Simulation summary

IBrCl2 (P-1, No. 2), at 8 GPa | rVV10 | min. optical phonon freq. at Γ (imag. as negative) 56.23 1/cm
Ca3Al (Pm-3m, No. 221) | r²SCAN | ⟨v_F⟩ 2.460 10⁵ m/s | Hill shear modulus 12.73 GPa | Hill-averaged Young's modulus 32.80 GPa | Hill-averaged Poisson ratio 0.288
OsIn3 (P42/mnm, No. 136) | LDA (remark: doubtful: it includes the strain energy of another functional's geometry) | ΔE_f 0.01 eV atom⁻¹
Sn4Se3S3 (P2/m) | rVV10 | ΔE_f -0.43 eV atom⁻¹
ordered In0.75Al0.25P0.5As0.5 (Amm2, No. 38) | r²SCAN | volume per atom 25.6 A^3/atom
NiPtBr6 (R-3, No. 148) | PBEsol (remark: not the ground state; doubtful: the gap is so narrow that the bands may be crossed or inverted) | calculated bandgap energy 0.05 eV
LaRh2PtB (P4/mmm, No. 123) | rev-vdW-DF2 | bulk modulus B 177 GPa
V4Fe (I4/m, No. 87), at 6 GPa | r²SCAN | min. optical phonon freq. at Γ (imag. as negative) 199.3 1/cm
YScSi2O7 (C2) | PBEsol | theoretical density 3.759 g/cm^3 | average nearest-neighbor distance 1.731 Å | unit-cell parameter a 6.689 Å | b 8.675 Å | c-axis lattice parameter 4.695 Å | angle between the a and c axes of the conventional cell 101.6 degrees
NaCa2AgBr6 (R3, No. 146) | PBEsol | total (electronic + ionic) dielectric constant 7.6
CaPdTe (F-43m, No. 216) | PET-OMat-S (machine-learned potential) | ΔE_f -1.07 eV atom⁻¹
K4ZnSb2 (R-3m, No. 166), +2% biaxial strain in the (10-10) plane, other dimensions held | DD-RSH-CAM | calculated bandgap energy 1.89 eV
CsAgBr2 (R-3m, No. 166) | HSE06 | calculated bandgap energy 3.55 eV
AgAuCl4 (C2/c) | SevenNet-0+D3(BJ) (machine-learned potential) | volume per atom 23.9 A^3/atom [expt.: volume 24.88 Å³/atom (diffraction)]
SrPAs (Cmcm) | PBEsol (remark: without LO-TO splitting) | highest-frequency Γ mode without LO–TO splitting 237 1/cm
RbLiZnS2 (C2/c, No. 15), +4.5% biaxial strain in the (100) plane | PBEsol | calculated bandgap energy 2.38 eV